MgSO4 (magnesium sulfate) in Cmcm; DFT-r2SCAN; cell volume per atom: 11.0 Å3/atom; vs observed: volume 10.96 Å³/atom (4 K, diffraction)
TeSe2 in R-3m, point defect Al_Te; DFT-HSE06 (remark: further charges may be stable); (0/−) thermodynamic transition level above the valence band edge: 0.00 eV; (0/−) thermodynamic transition level below the conduction band edge: 0.41 eV
EuAu2Si2 in I4/mmm, (001) surface, ending in 2 Au over Si and, on the other side, ending in Si over Eu; DFT-r2SCAN; mean surface excess energy per unit area: 1.32 J m⁻²; isotropic part of the mean tensile surface stress: -0.2 N/m
MgBe2Te3 in Cc, point defect Li_Be, 4a site, fractional coordinates 0.5, 0.24, 0.99, growth limit where the defect forms most readily; r²SCAN+rVV10 with HSE06 band edges; formation energy for EF in the middle of the band gap: -0.09 eV